| formula | symmetry | case | theory | remark | result | lab value |
|---|---|---|---|---|---|---|
| triclinic In$_3$BiSb$_2$Te$_9$ | P1 | neutral Bi on the In site (Bi$_{In}$) (site 3 of 3), 30-atom cell | r2SCAN+D3(BJ) | - | theoretical maximum bandgap in the neighbourhood of the Fermi energy 0.209 eV; theoretical occupied-unoccupied gap 0.209 eV | - |
| cubic magnesium nitride (Mg$_3$N$_2$) | Ia-3 | Se-for-Mg substitution (Se$_{Mg}$), 1 in 24 | HSE06 | - | theoretical maximum bandgap in the neighbourhood of the Fermi energy 1.746 eV; theoretical occupied-unoccupied gap 1.746 eV | undoped Mg3N2 (anti-bixbyite, Ia-3): band gap 2.8 eV |
| monoclinic B$_5$N$_2$PAs$_2$ | Cm | neutral N vacancy (V$_{N}$) (site 1 of 2), 30-atom cell | LDA | - | theoretical maximum bandgap in the neighbourhood of the Fermi energy 0.705 eV; theoretical occupied-unoccupied gap 0.000 eV | - |
| orthorhombic Cd$_4$SSe$_3$ | Pmn2$_1$ | Te-for-Se substitution (Te$_{Se}$) (site 1 of 2), 1 in 12 | r2SCAN+D3(BJ) | - | theoretical maximum bandgap in the neighbourhood of the Fermi energy 1.204 eV; theoretical occupied-unoccupied gap 1.204 eV | - |
| tetragonal Ga$_2$InAs$_3$ | P-4m2 | neutral native Ga interstitial (Ga$_{i}$), 24-atom cell | HSE06 | - | theoretical maximum bandgap in the neighbourhood of the Fermi energy 0.232 eV; theoretical occupied-unoccupied gap 0.000 eV | - |
| Mg3HgS4 | Cmmm | neutral Hg vacancy, 32-atom cell | HSE06 | doubtful: the moment doesn't fit the electron count, so bands are partly filled on this k-mesh | theoretical maximum bandgap in the neighbourhood of the Fermi energy 1.462 eV; theoretical occupied-unoccupied gap 0.000 eV; total magnetic moment per cell 0.751 Bohr magnetons; largest on-site spin moment 0.092 Bohr magnetons | - |
| Ag2BiO3 | Pnn2 | P substituting for O (site 1 of 3), 1 in 12 | HSE06 | - | theoretical maximum bandgap in the neighbourhood of the Fermi energy 1.007 eV; theoretical occupied-unoccupied gap 0.000 eV | undoped Ag2BiO3 (orthorhombic Pnn2): band gap 1.25 eV (ceramic, spectroscopic ellipsometry) |
| monoclinic monocalcium aluminate (CaAl$_2$O$_4$) | P2$_1$/m | Pt-for-Al substitution (Pt$_{Al}$) (site 2 of 2), 6.25% Pt | CAM-B3LYP | doubtful | theoretical maximum bandgap in the neighbourhood of the Fermi energy 6.013 eV | - |